crystal	symmetry	case	theory	remark	result	measured
V3N	P6322	on the lattice of W3N	HSEsol	-	density of states N(E) averaged over approximately EF ± 0.2 eV 0.588 states/eV per atom	-
Cu2SnTe3	No. 44	(001) in-plane biaxial strain of +1.6%	hybrid DFT (HSE06)	-	total energy per atom referenced to zero strain 2.846 meV atom⁻¹; mean in-plane stress σ∥ (positive = tensile) 0.960 GPa	-
RuO2	P42/mnm	-	HISS	without LO-TO splitting	highest Γ-point phonon frequency 798 1/cm	highest zone-centre phonon 716 cm⁻¹ (rutile, single crystal, B2g, highest of Raman-active modes only, Raman scattering)
Nb4TiCN4	P-6m2	-	hybrid DFT (HSE06)	-	density of states N(E) averaged over approximately EF ± 0.2 eV 0.328 states/eV per atom	-
AcSCl	No. 216	(111) in-plane biaxial strain of +0.5%	HSE12	-	theoretical direct band gap 5.152 eV; total energy per atom referenced to zero strain 0.274 meV atom⁻¹; mean in-plane stress σ∥ (positive = tensile) 0.376 GPa	-
RuGe2	No. 58	-	DFT (r2SCAN)	without LO-TO splitting	highest Γ-point phonon frequency 276 1/cm	-
Sr3As2O8	No. 166	-	hybrid DFT (HSE06)	-	theoretical E_gap 6.15 eV	-
α-zirconium nitride chloride	No. 59	-	r2SCAN50	-	theoretical direct band gap 5.771 eV	ZrNCl (R-3m): smallest direct gap 3.4 eV (at an unstated temperature, by optical absorption)